formula; space group; method; shear modulus G [GPa]; Young's modulus E [GPa]; Poisson coefficient; density ρ [g/cc]; modulus of hydrostatic compression [GPa]; universal elastic anisotropy index; expt.
MgZn2Rh3O8; R-3m; DFT-r2SCAN; 66.5; 178; 0.34; 6.47; 184; 0.21; -
MgMo₃S₄; P1̄; DFT-r2SCAN; 50.1; 127; 0.27; 5.15; 91.5; 0.87; -
SrPt₄Ge₂; P4₂/mnm; DFT-r2SCAN; 53.5; 144; 0.35; 13.5; 159; 0.22; -
TiW₈; I4/mmm; DFT-r2SCAN; 145; 373; 0.29; 17.7; 293; 0.04; -
Pb₃ZrTi₂O₉; Cm; DFT-r2SCAN; 39.9; 104; 0.30; 7.83; 60.9; 6.3; -
Zr₈Pd₃Cu; P4/mmm; DFT-r2SCAN; 48.2; 128; 0.33; 7.75; 125; 0.71; -
NbNiSn; F4̄3m; DFT-r2SCAN; 70.2; 183; 0.30; 8.42; 156; 0.02; -
MgTaRhIr; I4̄m2; DFT-r2SCAN; 100; 261; 0.30; 13.6; 222; 0.43; -
Ge₃N₄; I4̄3d; DFT-r2SCAN; 112; 284; 0.27; 5.77; 206; 1.1; "Ge3N4 (Fd-3m): bulk modulus = 322 GPa (laser ultrasonics); Ge3N4 (phase not stated): density = 5.25 g/cm³ (300 K); Ge3N4 (γ, spinel, Fd-3m): shear modulus = 141 GPa (nanoindentation)"
TiTa₃V₈; P3m1; DFT-r2SCAN; 35.3; 99.9; 0.42; 9.31; 196; 0.28; -
B1 ZnSe; -; DFT-r2SCAN; 41.1; 106; 0.28; 6.38; 81.6; 0.08; "ZnSe (F-43m): shear modulus = 29.1 GPa, Young's modulus = 67.2 GPa (polycrystal, 298 K, chemical vapour deposited), Poisson's ratio = 0.28 (polycrystal, CVD), density = 5.3 g/cm³ (polycrystal, hot-pressed); ZnSe (zincblende, F-43m): bulk modulus = 62.4 GPa"
BaLaZn₂; P4/mmm; DFT-r2SCAN; 21.2; 52.7; 0.24; 5.65; 34.0; 0.13; -
Cu3SbSe3; Pnma; DFT-r2SCAN; 21.7; 58.0; 0.33; 6.28; 56.8; 0.19; -
Y₂Mg₂Pd₃; C2/m; DFT-r2SCAN; 25.3; 68.4; 0.35; 6.20; 74.5; 1.4; -
YZn₃; Pmmn; DFT-r2SCAN; 41.8; 107; 0.28; 6.42; 79.9; 0.96; -
ScRh5Ga4; P4/mmm; DFT-r2SCAN; 63.7; 172; 0.35; 9.88; 195; 0.41; -
Ca₂Sc₂Si₂O; I4/mmm; DFT-r2SCAN; 55.0; 133; 0.20; 2.81; 73.2; 0.31; -
Ca₂LaAl₉; R3̄m; DFT-r2SCAN; 41.7; 104; 0.25; 3.12; 68.1; 0.17; -
C₂H₆TeI₂; C2/c; r²SCAN+rVV10; 3.6; 9.5; 0.33; 3.42; 8.8; 6.1; -
Bi₄MnSe₇; C2/m; r²SCAN+rVV10; 21.7; 55.2; 0.27; 7.28; 39.6; 0.88; -
Ni2Mn3Ti(PO4)6; P1; r²SCAN+U; 53.2; 142; 0.33; 3.53; 140; 0.72; -
TiTaCr; Imma; DFT-r2SCAN; 48.0; 128; 0.34; 9.53; 131; 0.57; -
BaGaSi; P6₃/mmc; DFT-r2SCAN; 43.5; 103; 0.18; 4.87; 53.5; 0.09; -
Ta5Ge; Cmmm; DFT-r2SCAN; 64.4; 175; 0.36; 15.5; 201; 2.2; -
ScIr2O6; P-31m; DFT-r2SCAN; 51.5; 141; 0.37; 8.56; 182; 1.9; -
VNi6Pd; P4/mmm; DFT-r2SCAN; 84.5; 224; 0.33; 9.39; 216; 1.3; -
Zr₃Ni; P4/mmm; DFT-r2SCAN; 45.0; 119; 0.33; 7.05; 113; 0.43; -
LaPdZn₄; Pmma; DFT-r2SCAN; 18.0; 50.0; 0.39; 7.48; 77.1; 3.7; -
UAl4; Imma; DFT-r2SCAN; 62.5; 151; 0.21; 6.04; 86.4; 0.15; density = 6 g/cm³ (293 K)
Mg₂ZrIn₄Sn; I4/mmm; DFT-r2SCAN; 24.3; 64.6; 0.33; 6.46; 62.5; 0.36; -
Ba₂Sr(PO₄)₂; R3̄m; DFT-r2SCAN; 39.0; 101; 0.30; 4.97; 83.3; 0.36; -
LaCo5P3; Cmcm; DFT-r2SCAN; 94.6; 241; 0.27; 7.42; 175; 0.46; density = 7.22 g/cm³ (X-ray density, X-ray diffraction)